Calculated properties

r²SCAN+rVV10 predicts that PtK₂P₂ (Cmcm, #63) has a computed least direct gap of 0.66 eV.

r²SCAN, of the electrons alone, at long wavelengths predicts that lithium orthoniobate (Pmn2₁, #31) has a refractive index of 1.753 and a birefringence of 0.061.

DD-r²SCANH with spin-orbit coupling predicts that KI₂O₅F (Pc, #7) has an excess of the least direct gap over the band gap by DD-r2SCANH of 0.08 eV.

r²SCAN+rVV10 predicts that DyOCl (P4/nmm) has a formation energy of -3.56 eV per atom. When it is measured, the formation enthalpy is -986.2 kJ/mol, or -3.407 eV/atom (powder, average of published experimental values).

DFT-r2SCAN predicts that RuWP (Pnma, #62) has a net magnetic moment of 0.00 μB per atom.

r²SCAN, from the optical spectrum gives BaSbO3 (Pm-3m) a plasma energy of the free electrons of 4.19 eV.

r²SCANh predicts that boron disulfide (Cm, #8) has a net magnetic moment of 0.00 μB per atom.

r²SCAN+rVV10 gives In₄HgP₄S (R3m, #160) a formation energy of -0.34 eV per atom.

at 0 K, r²SCAN+rVV10 gives lithium metavanadate (R3c, #161) a largest clamped Pockels coefficient r of 19.52 pm/V, a clamped n³r in the best direction of 237.8 pm/V and a largest clamped n³r over the permittivity along the field of 15.86 pm/V.

DFT-r2SCAN predicts that Ni₆Si₂B (P6̄2m, #189) has a formation energy of -0.47 eV per atom.

Boltzmann equation in PET-MAD, on a structure that the potential relaxed and DFT didn't predicts that trirutile magnesium bismuthate (temperature: 300) has a share of the lattice thermal conductivity that is tunnelling between modes at 300 K by the Boltzmann equation in a learned potential of 2 %, a share of the heat-carrying phonons' scattering that is by four-phonon collisions at 300 K by the Boltzmann equation in a learned potential of 6 % and a free path beyond which half of the heat is carried at 300 K by the Boltzmann equation in a learned potential of 69.7 nm.

isotropic Eliashberg theory in r²SCAN predicts that Hg₂Ca₃ (P4/mbm, #127) has a superconducting temperature by isotropic Eliashberg theory in r2SCAN of 0.0 K.

DFT-r2SCAN predicts that SnNaN (P6₃mc, #186) has an electronic permittivity of 7.44, a lowest optical vibration of 20 cm⁻¹, a highest vibration at Γ, with the longitudinal shift of 540 cm⁻¹ and a frequency of Na in step with its own copies of 171 cm⁻¹.

DFT-HSE06 gives CaICl (P3m1) a computed least direct gap of 5.17 eV.

DD-r²SCANH with spin-orbit coupling gives ZrO2 (Pnma) an excess of the least direct gap over the band gap by DD-r2SCANH of 0.08 eV.

DFT-PBE predicts that Re3Pt (P63/mmc) has a volume of 14.9 Å³ per atom.

DFT-HSE06 predicts that silica (Pna2₁, #33) has a computed least direct gap of 7.59 eV. Measurements on SiO2 (P42/mnm) find an optical gap of 8.75 eV (single crystal, 290 K, optical absorption threshold).

DFT-HSE06 gives Hg3AsSe4Br (P63mc) a computed least direct gap of 2.19 eV.

r²SCAN+rVV10 predicts that Bi₂GeSe₄ (R3̄m, #166) has a formation energy of -0.36 eV per atom.

r²SCAN with independent particles and HSE06's gap, where absorption reaches 1 per μm gives Ba3Nb6Si4O26 (P-62m) (remark: 0.37 eV above the gap) a photon energy at which absorption reaches 1 per μm of 4.24 eV.

Boltzmann equation in r²SCAN+U gives rutile MnF2 (P42/mnm) a share of the lattice thermal conductivity that is tunnelling between modes at 300 K by the Boltzmann equation in r2SCAN+U of 5 %, a ratio of the best direction's lattice thermal conductivity to the worst's at 300 K by the Boltzmann equation in r2SCAN+U of 1.45 and a mean width of the phonons, as a share of their frequency, at 300 K by the Boltzmann equation in r2SCAN+U of 3.3 %.

DFT-r2SCAN gives InAsF₆ (R3̄, #148) a density of 4.17 g/cm³, an energy above competing phases of 279 meV/atom and a cohesive energy of 3.58 eV/atom.

DFT-HSE06 predicts that Ga₄As₂Se₃ (Imm2, #44) has a computed band gap of 1.43 eV.

DFT-r2SCAN gives Pt₃Sb₂ (Ibam, #72) a share of sunlight that a flat surface absorbs of 41 %, a plasmonic quality −ε1/ε2 at 633 nm of 0.22, a reflectance at 633 nm of 58 % and a transmittance of daylight through a film 10 nm thick of 24 %.